{"formula": "orthorhombic Cr5Pt3", "sg": "Cmmm, orthorhombic", "case": "Fe_{Pt} center (next to 8 Cr and 4 Pt), site fraction 1/12", "xc": "PBEsol", "remark": "doubtful", "lattice parameter a [Å]": 7.277, "cell length b [Å]": 7.587, "lattice parameter c [Å]": 3.783, "⟨d_NN⟩ (dopant site, 12-fold coordination) [Å]": 2.588, "lattice volume change on a per-atom basis [%]": -1.801}
{"formula": "trigonal In5Ga3Te2Se6", "sg": "P3m1, trigonal", "xc": "r²SCAN+D3(BJ)", "lattice parameter a [Å]": 3.996, "lattice parameter c [Å]": 33.61}
{"formula": "tetragonal Hf3Te2", "sg": "I4/mmm, tetragonal", "lab value": "a = 3.684, c = 17.901 Å (cell quoted from ICSD entry 75936)", "xc": "r²SCAN+D3(BJ)", "lattice parameter a [Å]": 3.682, "lattice parameter c [Å]": 18.21, "D_calc [g/cm³]": 10.64, "nearest-neighbor distance averaged over all atoms [Å]": 2.937, "avg. interlayer spacing [Å]": 9.103}
{"formula": "monoclinic La4Pd2Sn5", "sg": "C2/m, monoclinic", "case": "Ca_{La} center (15-fold site), site fraction 1/12", "xc": "r²SCAN", "lattice parameter a [Å]": 14.70, "cell length b [Å]": 4.678, "lattice parameter c [Å]": 11.31, "⟨d_NN⟩ (dopant site, 15-fold coordination) [Å]": 3.608, "lattice volume change on a per-atom basis [%]": -0.377}